PBEsol run on ordered SrHf0.5Ti0.5O3 in I4/m, No. 87, +1.5% (001) biaxial strain finished: unit-cell parameter a = 5.684 Å, c-axis lattice parameter = 7.973 Å, theoretical density = 6.414 g/cm3, mean nearest-neighbour distance = 2.107 Å, shortest O–neighbor distance in the first coordination shell = 1.940 Å, maximum first-shell O–neighbour separation r_max = 2.076 Å
PBE run on Fe1 Ni1 O4 Zn1 in Imma, No. 74, +0.5% (100) biaxial strain finished: unit-cell parameter a = 5.776 Å, cell length b = 5.856 Å, c-axis lattice parameter = 8.405 Å, theoretical density = 5.700 g/cm3, mean nearest-neighbour distance = 1.926 Å, shortest Ni–neighbor distance in the first coordination shell = 1.978 Å
LDA run on Mg1 O3 Zn2 in Cm, No. 8 finished: unit-cell parameter a = 16.68 Å, cell length b = 3.222 Å, c-axis lattice parameter = 5.116 Å, theoretical density = 4.906 g/cm3, mean nearest-neighbour distance = 1.949 Å, lattice parameter β (conventional cell) = 90.00 °
PBEsol run on C1 Hg1 K4 S1 in R3m, No. 160, +1% (0001) biaxial strain finished: unit-cell parameter a = 5.427 Å, c-axis lattice parameter = 24.96 Å, theoretical density = 3.139 g/cm3, mean nearest-neighbour distance = 2.698 Å, shortest Hg–neighbor distance in the first coordination shell = 1.994 Å, maximum first-shell Hg–neighbour separation r_max = 1.994 Å
PBEsol run on Rb2Ni3S4 in Fmmm, -0.75% uniaxial strain along [010] finished: unit-cell parameter a = 5.826 Å, cell length b = 9.784 Å, c-axis lattice parameter = 13.61 Å, theoretical density = 4.071 g/cm3, mean nearest-neighbour distance = 2.435 Å, shortest S–neighbor distance in the first coordination shell = 2.177 Å; vs measured: Rb2Ni3S4 (Fmmm): a = 9.926, b = 13.649, c = 5.875 Å (powder X-ray diffraction, on the paper's own axes)
r2SCAN run on Si2CGe in I-42d, +2% biaxial strain in the (001) plane finished: unit-cell parameter a = 5.070 Å, c-axis lattice parameter = 9.495 Å, theoretical density = 3.831 g/cm3, mean nearest-neighbour distance = 2.066 Å, shortest C–neighbor distance in the first coordination shell = 1.963 Å, maximum first-shell C–neighbour separation r_max = 1.963 Å
PBEsol run on Zn3PBi in Pmm2 finished: unit-cell parameter a = 3.896 Å, cell length b = 4.197 Å, c-axis lattice parameter = 6.591 Å, theoretical density = 6.718 g/cm3, mean nearest-neighbour distance = 2.508 Å, shortest P–neighbor distance in the first coordination shell = 2.409 Å
PBE run on Ba2ZrTiO6 in P4/mmm finished: unit-cell parameter a = 5.817 Å, c-axis lattice parameter = 4.150 Å, theoretical density = 6.028 g/cm3, mean nearest-neighbour distance = 2.201 Å, shortest Ti–neighbor distance in the first coordination shell = 1.993 Å, maximum first-shell Ti–neighbour separation r_max = 2.075 Å